{"formula": "Cs3FI2", "sg": "P-3m1, No. 164", "case": "at the lattice parameters of Cs3FBr2", "xc": "HSE06+BSE", "refractive index at 589 nm with excitons": 1.907}
{"formula": "BaPbZr2O6", "sg": "Imm2", "xc": "HSE06+BSE", "refractive index at 589 nm with excitons": 2.409}
{"formula": "rhombohedral lanthanum aluminate", "sg": "R-3c, No. 167", "case": "ε_[11-20] = -1%, uniaxial", "xc": "HSE06+BSE", "refractive index at 589 nm with excitons": 2.165, "observed": "unstrained LaAlO3 (R-3c): refractive index = 2 (at 1240 nm, spectroscopic ellipsometry)"}
{"formula": "La2HfZrO7 (lanthanum hafnium zirconium oxide)", "sg": "Cm, No. 8", "case": "at 5 GPa", "xc": "HSE06+BSE", "refractive index at 589 nm with excitons": 2.296}
{"formula": "ordered Mg0.75Zn0.25O", "sg": "C2/m, No. 12", "case": "ε_biax = -1.5% in the (100) plane", "xc": "HSE06+BSE", "refractive index at 589 nm with excitons": 1.893}
{"formula": "Ca3Tl3SeS2Cl3", "sg": "Cm", "xc": "HSE06+BSE", "refractive index at 589 nm with excitons": 2.520}
{"formula": "FrCdCl3 (francium cadmium chloride)", "sg": "Pm-3m, No. 221", "case": "applied [110]–[001] shear of +2.25%", "xc": "HSE06+BSE", "refractive index at 589 nm with excitons": 2.021}
{"formula": "La4Sc2O9", "sg": "P-3m1", "case": "on the lattice of La4Y2O9", "xc": "HSE06+BSE", "refractive index at 589 nm with excitons": 2.200}